Calculated properties

When ScAlGe (space group Cmcm) is calculated with r²SCAN, the formation energy is -0.65 eV atom⁻¹.
We ran r2SCAN+SOC on a (0001)-oriented surface of Ta3Mo4 (space group R-3m) (6.5 Å film) (remark: doubtful: it includes the strain energy of another functional's geometry) and found that its surface energy is 3.71 J/m².
We ran HSE on α-Zn3V2O8 and found that its theoretical largest gap near E_F is 4.314 eV and its theoretical occupied-unoccupied gap is 4.314 eV. Experiment gives it a band gap of 2.96 eV (powder, UV-vis absorption edge with integrating sphere).
We ran WC on a P_N center (site 2 of 8) in W2Mo5CrN8 (space group P3m1) (12.5% P) and found that its electronic density of states near the Fermi level (within about 0.4 eV) is 0.473 states/eV per atom.
We ran r2SCAN+D3(BJ) on a (100)-oriented surface of Hf5N4 (space group I4/m) (14.2 Å film) (remark: doubtful: it includes the strain energy of another functional's geometry) and found that its surface energy is 2.65 J/m².
When a (110)-oriented surface of MgScAu2 (space group Fm-3m) (7.0 Å film) is calculated with r²SCAN, the work function Φ is 3.77 eV.
When an Al_Ge center (4-fold site) in Ca2Ir4CuGe3 (space group C222) (1 in 9) is calculated with r²SCAN, the length of lattice vector a is 5.873 Å, the b is 5.873 Å, the lattice parameter c is 10.24 Å, the mean dopant–neighbour distance over the 4 closest atoms is 2.518 Å and the ΔV/V (per-atom volumes) is -0.013 %.
When Cu2AgAuGa4O8 (space group C2/m) is calculated with GGA-PBEsol, the formation energy is -1.31 eV atom⁻¹.
When Li5ZnCu (space group C2) is calculated with GGA-PBEsol, the theoretical energy gap is 0.00 eV.
We ran PET-OMat-S (machine-learned potential) on Mg2Cd3S4Te (space group I-4m2) and found that its C44 is 18.35 GPa and its ν (Hill average) is 0.355.
We ran HSE on Co substituting for Cu in Y2CuTe (space group P21/m) (1 in 8) (remark: doubtful: it includes the strain energy of another functional's geometry) and found that its substitutional energy is 0.72 eV.
We ran HSE on a (100)-oriented surface of RbKSb2S4 (space group C2) (19.0 Å film) and found that its theoretical direct band gap is 2.443 eV.
We ran GGA-PBEsol on the (100) surface of MgGa5 (space group C2/m) (9.1 Å film) and found that its work function Φ is 4.11 eV.
When a Fe_V center in VMoRu (space group P4/nmm) (1 in 8) is calculated with GGA-PBEsol, the electronic density of states near the Fermi level (within about 0.4 eV) is 0.822 states/eV per atom, the spin polarisation of the electronic states near the Fermi level is 1.45 %, the total magnetic moment per cell is 2.811 Bohr magnetons and the largest local spin magnetic moment μ_spin is 2.223 Bohr magnetons.
When a neutral H_i center in WMo2AlN4 (space group P3m1) (32-atom cell) is calculated with r²SCAN, the electronic density of states near the Fermi level (within about 0.4 eV) is 0.476 states/eV per atom.
When a Sc_Ca center in Ca2Ti3O8 (space group C2/m) (1 in 8) is calculated with GGA-PBEsol, the theoretical largest gap near E_F is 2.763 eV and the theoretical occupied-unoccupied gap is 0.000 eV.